Computed values

* Ca3La6BC2Sn3 in C2/m, #12: MACE-MPA-0 (machine-learned potential) volume 27.6 Å³/atom
* Pb2ZrTiN4 in P4mm: r²SCAN+rVV10 volume 15.3 Å³/atom
* Mg4Pt2GaGe in P-6m2, #187: r²SCAN volume 17.6 Å³/atom
* IrSn2 in Fm-3m, #225, biaxial ε_∥ = +0.8%, (001) plane: r²SCAN volume 21.7 Å³/atom; vs measured: unstrained IrSn2 (Fm-3m): volume = 21.22 Å³/atom (diffraction)
* Mg4SnSe5 in R-3m: GGA-PBEsol volume 21.6 Å³/atom
* Rb2NbBr2I4 in C2/m, #12, uniaxially strained by +0.5% along [100]: r²SCAN volume 39.4 Å³/atom
* La6FeCoSn2 in I4mm, #107, uniaxially strained by -1% along [100]: GGA-PBEsol volume 27.8 Å³/atom
* Cd2Zn3S2Se3 in Imm2: r²SCAN volume 23.7 Å³/atom
* CrAu3 in Pm-3m, #221: PET-OMat-S (machine-learned potential) volume 17.4 Å³/atom
* C28H20F4N6 in P2_1/m, #11: HSE06+D3(BJ) (remark: doubtful: the cell isn't fully relaxed) volume 9.9 Å³/atom; vs measured: volume = 10.41 Å³/atom (300 K, diffraction)
* PtC in R-3m, #166: rev-vdW-DF2 volume 12.1 Å³/atom
* Fe2Pd5 in C2/c, #15, uniaxially strained by -1.6% along [010]: EAM (force field) volume 13.9 Å³/atom
* C3H5N3O8 in Cmc2_1, #36, biaxial ε_∥ = -1.5%, (001) plane: PET-OMat-S+D3(BJ) (machine-learned potential) volume 10.3 Å³/atom; vs measured: unstrained C3H5N3O8 (Cmc21): volume = 10.48 Å³/atom (293 K, diffraction)
* Ni3AgCuGa3 in Pmm2, #25, at a pressure of 8 GPa: GGA-PBEsol volume 12.3 Å³/atom
* 1T-PtSe2 in P-3m1, #164, biaxial ε_∥ = +0.75%, (0001) plane: LDA (remark: doubtful: it relaxed to a cell whose proportions differ from the given one's by over 8%) volume 19.3 Å³/atom; vs measured: unstrained PtSe2 (P-3m1): volume = 20.18 Å³/atom (diffraction)
* ScBiS3 in P-1, #2: r²SCAN volume 25.1 Å³/atom
* NaAlSe2 in I-42d, #122: HSE volume 26.4 Å³/atom; vs measured: NaAlSe2 (C2/c): volume = 24.88 Å³/atom (diffraction)
* Cr3Si-type V3Ni, uniaxially strained by -1% along [111]: PET-OMAD-S (machine-learned potential) volume 12.1 Å³/atom
* La3Fe2N6 in I4/mmm, #139: PET-OMat-S (machine-learned potential) volume 13.5 Å³/atom
* Ga2B2N3Sb in R3m, #160: r²SCAN volume 11.8 Å³/atom
* CsRbPdSe2 in C2/m, C2/m order with 36% unlike pairs: PET-OMat-S (machine-learned potential) volume 32.0 Å³/atom
* HgTlN3O6 in R3, #146: GGA-PBEsol volume 14.7 Å³/atom
* CsSrCaO6Br in R3, #146: GGA-PBEsol volume 16.1 Å³/atom
* Ta5Mo2 in R-3m, #166: GGA-PBEsol volume 16.8 Å³/atom